Simulation summary

According to r2SCAN, C15 ZrV2 (Fd-3m) has an average volume per atom of 17.0 Å³ per atom. In experiments on it, the volume is 17.15 Å³/atom (diffraction).

At the r2SCAN level, Mo₆Nb (R3̄m) shows an average volume per atom of 15.9 Å³ per atom.

At the PBEsol level, Hf4N3 (R3m) shows an average volume per atom of 13.0 Å³ per atom.

At the r2SCAN+rVV10 level, CoMn (Pm3̄m) shows an average volume per atom of 11.3 Å³ per atom.

According to r2SCAN+rVV10, SbSc₅Se₄ (Immm) has an average volume per atom of 21.2 Å³ per atom.

According to r2SCAN, Ga7AlO12 (P-1) has an average volume per atom of 10.3 Å³ per atom.

According to HSE06, CaGa₂Mg₂N₄ (P4₂/m) has an average volume per atom of 12.4 Å³ per atom.

According to r2SCAN, Ag₂F₆Pt (P3̄1m) has an average volume per atom of 14.7 Å³ per atom.

According to r2SCAN, Ga₅Rh (I4/mcm) has an average volume per atom of 16.7 Å³ per atom.

According to r2SCAN+rVV10, Ca2ZnAsN (P21/m) has an average volume per atom of 19.3 Å³ per atom.

According to HSE06, Cd₄S₅Zn (R3m) has an average volume per atom of 24.4 Å³ per atom.

At the r2SCAN level, Hf₂NZn (Cmcm) shows an average volume per atom of 15.0 Å³ per atom.

According to r2SCAN+rVV10, Ga₂MgN₄Si (Pmn2₁) has an average volume per atom of 10.9 Å³ per atom.

At the r2SCAN+rVV10 level, Hg₂S₃Zn (Cc) shows an average volume per atom of 23.2 Å³ per atom.

According to r2SCAN+U, ScCr2SbO8 (Cm) has an average volume per atom of 11.5 Å³ per atom.

At the r2SCAN level, Sc₅Se₄ (I4/m) shows an average volume per atom of 23.2 Å³ per atom.

According to HSEsol, AlCdSbTe (Pmn2₁) has an average volume per atom of 31.0 Å³ per atom.

According to r2SCAN+rVV10, NaNbO₂ (P6₃/mmc) has an average volume per atom of 10.8 Å³ per atom. As measured, NaNbO2 (P63/mmc) has a volume of 11.01 Å³/atom (diffraction).

At the r2SCAN level, Ag2MgSiTeSe3 (Cm) shows an average volume per atom of 26.6 Å³ per atom.

According to HSE06, pyrite-type MgTe₂ has an average volume per atom of 29.3 Å³ per atom. In experiments on it, the volume is 28.89 Å³/atom (diffraction).

At the r2SCAN level, Gd₃O₆Y (R3̄) shows an average volume per atom of 15.6 Å³ per atom.

According to r2SCAN, Y2AuSi3 (Fmmm) has an average volume per atom of 19.8 Å³ per atom.

At the r2SCAN level, Al₈Fe₄Sc (I4/mmm) shows an average volume per atom of 14.2 Å³ per atom.

At the r2SCAN level, Al₄O₈Si (C2/m) shows an average volume per atom of 9.5 Å³ per atom.